Calculated properties

Na2MoO4 [Fd-3m] / SCAN / unit-cell edge length a: 9.012 Å; vs observed: a = 9.108 Å (298 K)
RuGa2 [Fddd] / BLYP / unit-cell edge length a: 4.895 Å / b-axis lattice constant: 8.538 Å / c-axis length: 8.813 Å; vs observed: a = 8.19, c = 8.712 Å (orthorhombic TiSi2 type, ceramic, powder XRD, on the paper's own axes)
Bi2CdS4 [C2/m] / RPBE / unit-cell edge length a: 13.628 Å / b-axis lattice constant: 4.089 Å / c-axis length: 15.852 Å / angle β between lattice vectors a and c: 115.85 degrees; vs observed: a = 13.12, b = 3.986, c = 14.623 Å (single crystal, 296.2 K, single-crystal X-ray diffraction, on the paper's own axes)
Tl3AsS4 [Pnma] / HSE06+D3 / unit-cell edge length a: 8.790 Å / b-axis lattice constant: 10.656 Å / c-axis length: 9.026 Å; vs observed: a = 8.894, b = 10.855, c = 9.079 Å (diffraction, on the paper's own axes)
α-Na2B4O7 / r2SCANh / unit-cell edge length a: 6.503 Å / b-axis lattice constant: 8.601 Å / c-axis length: 10.429 Å / α: 93.14 degrees / angle β between lattice vectors a and c: 94.79 degrees / γ: 90.57 degrees
ZnSO4·7H2O [P212121] / BLYP / unit-cell edge length a: 6.887 Å / b-axis lattice constant: 12.152 Å / c-axis length: 12.453 Å
NaMgF3 [Pnma] / r2SCAN+D4 / unit-cell edge length a: 5.473 Å / b-axis lattice constant: 7.607 Å / c-axis length: 5.308 Å; vs observed: a = 5.492, b = 7.674, c = 5.365 Å (diffraction, on the paper's own axes)
CsCl-type HfCo / RPBE / unit-cell edge length a: 3.198 Å; vs observed: a = 3.165 Å (primitive cubic, powder, mechanically alloyed)